Computed values

[PET-OMAD-S (machine-learned potential)] ordered Ga0.5Al0.5As0.5Sb0.5 [P3m1]: bulk modulus = 55 GPa
[PBE] AlCuGa [F-43m]: bulk modulus = 86 GPa
[PET-MAD-S 1.6 (machine-learned potential)] Si2TiV [R-3m]: bulk modulus = 127 GPa
[MEAM (force field)] MnFe2Co3 [Cmmm]: bulk modulus = 201 GPa
[MACE-MPA-0 (machine-learned potential)] NiO3Sb [R-3c] (remark: doubtful: it relaxed to a cell whose proportions differ from the given one's by over 8%): bulk modulus = 145 GPa
[Stillinger-Weber (force field)] HgZnSe2 [P3m1], P3m1 order with 38% unlike pairs: bulk modulus = 59 GPa
[PBEsol] CsKMgS2 [P-4m2]: bulk modulus = 30 GPa
[MACE-MPA-0 (machine-learned potential)] AlLu2O6Y [R32]: bulk modulus = 126 GPa
[LDA] BiSbSe2Te [R3m]: bulk modulus = 47 GPa [measured: BiSbSe2Te (alloy, R-3m): bulk modulus = 46.5 GPa (high-pressure X-ray diffraction)]
[PET-OMat-S (machine-learned potential)] TaNbNi6 [P4/mmm]: bulk modulus = 209 GPa
[PBE] C15 ZrZn2 [Fd-3m]: bulk modulus = 104 GPa
[MACE-MPA-0 (machine-learned potential)] Nb2Ru5Ti3 [P2/m]: bulk modulus = 215 GPa
[PBE] HgS4SiZn [I-4]: bulk modulus = 38 GPa
[MACE-MPA-0 (machine-learned potential)] C4CrMoW2 [Pmm2]: bulk modulus = 383 GPa
[LDA] ordered Cd0.75Hg0.25Se0.5Te0.5 [Pmm2]: bulk modulus = 51 GPa
[PBE+D3(BJ)] Cd2ClSb [R3m]: bulk modulus = 26 GPa
[MACE-MPA-0 (machine-learned potential)] Au [Fm-3m]: bulk modulus = 135 GPa [measured: bulk modulus = 165 GPa]
[MACE-MPA-0 (machine-learned potential)] ordered NiSe0.5S0.5 [P-6m2]: bulk modulus = 119 GPa
[PET-OMAD-S (machine-learned potential)] C2SiTi3 [P63/mmc]: bulk modulus = 182 GPa [measured: bulk modulus = 206 GPa (diamond-anvil cell XRD)]
[PBE] B1 InN: bulk modulus = 159 GPa [measured: bulk modulus = 170 GPa (rocksalt)]
[MACE-MPA-0 (machine-learned potential)] ordered Ta0.5Nb0.5MnRu2 [R-3m]: bulk modulus = 238 GPa
[r²SCAN] A15 V3Si [Pm-3n]: bulk modulus = 206 GPa [measured: bulk modulus = 176 GPa (300 K)]
[PBE] AlGaNSb [Pmm2]: bulk modulus = 73 GPa
[PBEsol] C3GeSi2 [I-4m2], fixed PbSi2C3 cell: bulk modulus = 108 GPa